PbGeSi in C2 was studied in DFT-PBE, where its density of states within about 0.4 eV of the Fermi level equals 0.302 states/eV per atom.

A neutral native zirconium interstitial (Zr$_\text{i}$) in Zr$_{4}$HfC$_{2}$N$_{3}$ in Cm (30-atom cell, from the pure elements) was studied in PET-OMat-S (machine-learned potential), where its formation energy equals 10.5 eV.

Within MACE-MPA-0+D3(BJ) (machine-learned potential), As substituting for Se in Sn2S3Se in P3m1 (1 in 4) is found to have a substitution energy of 1.4 eV.

A zinc-for-aluminum substitution (Zn$_\text{Al}$) in HfAlN$_{2}$F in P$\bar{6}$m2 (16.7% Zn) was studied in DFT-r2SCAN, where its calculated widest gap near the Fermi level equals 2.450 eV and its calculated gap between filled and empty levels equals 0.000 eV.

A phosphorus-for-germanium substitution (P$_\text{Ge}$) (site 3 of 5) in ordered Ge$_{0.625}$Si$_{0.375}$ in Cm (1 in 20) was studied in DFT-PBE, where its calculated gap between filled and empty levels equals 0.000 eV.

Within PBE+U, cubic perovskite strontium titanium trioxide is found to have a calculated widest gap near the Fermi level of 2.186 eV and a calculated gap between filled and empty levels of 2.186 eV. Measurements on it find a band gap of 3.2 eV (cubic perovskite).

Ba4S3O in Pm-3m was studied in r²SCAN+D3(BJ) (remark: doubtful: it includes the strain energy of another functional's geometry), where its energy of mixing from BaO and BaS in the Fm-3m structure equals 146.9 meV/atom.

Within SevenNet-l3i5 (machine-learned potential), Pb5Sb in R32 is found to have a formation energy of 0.0 eV per atom.

Within r²SCAN+rVV10, the (001) surface of ZrRuP in Pnma (7.3 Å film) is found to have a surface energy of 2.7 J/m².

Within HSE06@PBE, a (010)-oriented surface of Ga$_{2}$InP$_{2}$As in Cm (6.0 Å film) is found to have an electron affinity of 4.5 eV.

Within DFT-PBEsol, a neutral interstitial copper atom (Cu$_\text{i}$) in aluminium antimonide (AlSb) (32-atom cell) is found to have a largest shift of a host atom of 0.023 Å.

NiYSi$_{3}$ in Cmmm was studied in PET-OMat-S (machine-learned potential), where its volume equals 16 Å³ per atom. Measurements on NiYSi3 (Amm2) find a volume of 16.59 Å³/atom (diffraction).